Simulation summary

| crystal | space group | system | functional | result | measured |
|---|---|---|---|---|---|
| AuPdCoFe | Pmmm, orthorhombic | - | SevenNet-l3i5 (machine-learned potential) | modulus of rigidity (Hill average) 55.13 GPa; Hill Young's modulus E<sub>H</sub> 150.6 GPa; Poisson's ratio (Voigt–Reuss–Hill average) 0.366; longitudinal wave velocity of the polycrystalline aggregate 4.624 km/s; transverse wave speed c<sub>T</sub> in a polycrystalline solid 2.127 km/s; Debye temperature derived from elastic moduli 294.3 K | - |
| ordered Ga<sub>0.875</sub>Al<sub>0.125</sub>Sb<sub>0.25</sub>As<sub>0.75</sub> | R3, rhombohedral | - | GFN1-xTB (tight binding) | modulus of rigidity (Hill average) 30.12 GPa; Hill Young's modulus E<sub>H</sub> 76.65 GPa; elastic constant C<sub>11</sub> 91.77 GPa; elastic constant C<sub>12</sub> 33.04 GPa; elastic constant C<sub>13</sub> 37.77 GPa; elastic constant C<sub>33</sub> 106.3 GPa | - |
| HfNbC2 | P4/mmm | on the lattice of TaNbC2 | PET-OMat-S (machine-learned potential) | modulus of rigidity (Hill average) 202.6 GPa; Hill Young's modulus E<sub>H</sub> 501.4 GPa; elastic constant C<sub>11</sub> 582.7 GPa; elastic constant C<sub>12</sub> 242.4 GPa; elastic constant C<sub>13</sub> 132.9 GPa; elastic constant C<sub>33</sub> 681.2 GPa | - |
| VMnN | I-4m2 | - | MACE-MPA-0 (machine-learned potential) | modulus of rigidity (Hill average) 73.70 GPa; Hill Young's modulus E<sub>H</sub> 174.7 GPa; elastic constant C<sub>11</sub> 314.2 GPa; elastic constant C<sub>12</sub> 72.59 GPa; elastic constant C<sub>13</sub> 37.10 GPa; elastic constant C<sub>33</sub> 83.73 GPa | - |
| Li2MnF6 | P42/mnm | - | r2SCAN | modulus of rigidity (Hill average) 33.04 GPa; Hill Young's modulus E<sub>H</sub> 83.46 GPa; elastic constant C<sub>11</sub> 91.86 GPa; elastic constant C<sub>12</sub> 55.60 GPa; elastic constant C<sub>13</sub> 28.99 GPa; elastic constant C<sub>33</sub> 116.9 GPa | - |
| ZrTaNb2N4 | P-6m2 | - | PET-MAD-S 1.6 (machine-learned potential) | modulus of rigidity (Hill average) 178.3 GPa; Hill Young's modulus E<sub>H</sub> 429.2 GPa; elastic constant C<sub>11</sub> 480.4 GPa; elastic constant C<sub>12</sub> 152.1 GPa; elastic constant C<sub>13</sub> 89.45 GPa; elastic constant C<sub>33</sub> 550.1 GPa | - |
| Cd<sub>6</sub>STe<sub>5</sub> | P-4m2, tetragonal | - | PET-MAD-S 1.6 (machine-learned potential) | modulus of rigidity (Hill average) 13.50 GPa; Hill Young's modulus E<sub>H</sub> 36.46 GPa; elastic constant C<sub>11</sub> 63.00 GPa; elastic constant C<sub>12</sub> 23.82 GPa; elastic constant C<sub>13</sub> 35.33 GPa; elastic constant C<sub>33</sub> 50.42 GPa | - |
| InGaAsBi | Pmm2 | - | PET-OMAD-S (machine-learned potential) | modulus of rigidity (Hill average) 17.87 GPa; Hill Young's modulus E<sub>H</sub> 47.38 GPa | - |
| gallium(III) arsenide | - | constrained to the GaP lattice | PBE+D3(BJ) | modulus of rigidity (Hill average) 43.06 GPa; Hill Young's modulus E<sub>H</sub> 114.9 GPa; elastic constant C<sub>11</sub> 151.9 GPa; elastic constant C<sub>12</sub> 96.71 GPa; elastic constant C<sub>44</sub> 58.05 GPa | unstrained GaAs (F-43m): shear modulus 46.6 GPa, Young's modulus 123 GPa, C11 118.8 GPa (single crystal, 298 K, adiabatic); unstrained GaAs (cubic, F-43m): C12 53.8 GPa (single crystal); unstrained GaAs (β-ZnS type, F-43m): C44 59.44 GPa (single crystal, 298 K) |
| ordered In<sub>0.5</sub>Ga<sub>0.5</sub>AlO<sub>3</sub> | Cm, monoclinic | - | MACE-MPA-0 (machine-learned potential) | modulus of rigidity (Hill average) 45.94 GPa; Hill Young's modulus E<sub>H</sub> 124.3 GPa; Poisson's ratio (Voigt–Reuss–Hill average) 0.353; longitudinal wave velocity of the polycrystalline aggregate 6.368 km/s; transverse wave speed c<sub>T</sub> in a polycrystalline solid 3.035 km/s; Debye temperature derived from elastic moduli 455.1 K | - |
| ordered Cs<sub>0.5</sub>Na<sub>0.5</sub>Cl | R-3m, rhombohedral | - | PET-OMAD-S (machine-learned potential) | modulus of rigidity (Hill average) 8.95 GPa; Hill Young's modulus E<sub>H</sub> 23.01 GPa; elastic constant C<sub>11</sub> 24.94 GPa; elastic constant C<sub>12</sub> 11.27 GPa; elastic constant C<sub>13</sub> 14.35 GPa; elastic constant C<sub>33</sub> 35.50 GPa | - |
| trigonal selenium | - | - | PET-OMat-S (machine-learned potential) | modulus of rigidity (Hill average) 5.48 GPa; Hill Young's modulus E<sub>H</sub> 13.32 GPa; elastic constant C<sub>11</sub> 6.96 GPa; elastic constant C<sub>12</sub> 2.75 GPa; elastic constant C<sub>13</sub> 4.48 GPa; elastic constant C<sub>33</sub> 59.45 GPa | shear modulus 6.46 GPa (gray), Young's modulus 23.4 GPa (trigonal, isotropic value calculated from elastic data), C11 19.8 GPa (at room temperature, on a single crystal), C12 6.6 GPa (single crystal), C13 25.2 GPa (trigonal, single crystal, 298 K), C33 74.1 GPa (hexagonal, single crystal, 300 K) |